Calculated properties

Task: estimate the GGA-PBEsol result for C<sub>2</sub>Si<sub>9</sub>Sn (Cm, no. 8) (-3% axial strain in the [010] direction).
Answer: longest center-to-vertex distance in the C coordination polyhedron 2.178 Å and average transverse strain 0.717 %

Task: estimate the GGA-PBE result for Mn<sub>2</sub>O<sub>8</sub>SSe (Amm2, no. 38) (+2% equibiaxial strain in (001)).
Answer: hole conductivity effective mass (directional harmonic mean) 1.162 m0, maximum local spin moment 4.511 μ_B, E(ε) − E(0) 3.017 meV/atom and avg. in-plane stress (+ = tension) 2.038 GPa

Task: estimate the GGA-PBEsol result for BaSnO2S (P4/mmm).
Answer: volume 17.8 Å3/atom

Q: What does MACE-MPA-0 (machine-learned potential) give for MnNi<sub>2</sub>P (Fm-3m, no. 225)?
A: The wavenumber of the lowest-lying optical phonon at the Brillouin zone centre (negative if imaginary) is -88.66 cm-1.

Task: estimate the PBE+D3(BJ) result for Mo<sub>2</sub>S<sub>5</sub>Se<sub>3</sub>Ta<sub>2</sub> (Pm, no. 6).
Answer: a-axis lattice constant 5.684 Å, b 3.281 Å, lattice constant c 12.20 Å, ρ 6.940 g/cm3, mean nearest-neighbor separation 2.453 Å and angle β between the conventional lattice vectors a and c 90.31 °

Q: What does rev-vdW-DF2 give for a 2D slab of PTe<sub>2</sub>TiZr?
A: The calculated bandgap energy is 0.00 eV.

Q: What does MACE-MPA-0 (machine-learned potential) give for HfTiO4 (Pmn21)?
A: The volume is 19.2 Å3/atom.

Q: What does GGA-PBEsol give for ZnNi2O4 (Fd-3m)?
A: The volume is 9.7 Å3/atom.

Q: What does r²SCAN give for MoReS<sub>2</sub>Te<sub>2</sub> (Imm2, no. 44)?
A: The longest center-to-vertex distance in the Re coordination polyhedron is 2.352 Å.

Task: estimate the PBE+D3(BJ) result for B4 MgSe.
Answer: C33 70.78 GPa, C44 13.54 GPa, ν<sub>VRH</sub> 0.371, longitudinal sound speed in the polycrystalline material 4.588 km/s, speed of sound (shear waves, polycrystal) 2.079 km/s and Debye temperature (elastic) 234.3 K

When GeO2 (P42/mnm) is measured, the band gap is 4.6 eV (rutile, single crystal, spectroscopic ellipsometry).
Task: estimate the HSE result for rutile GeO<sub>2</sub>.
Answer: calculated bandgap energy 3.11 eV

Task: estimate the GGA-PBEsol result for Cu3Au-type InPt<sub>3</sub>.
Answer: wavenumber of the lowest-lying optical phonon at the Brillouin zone centre (negative if imaginary) 103.2 cm-1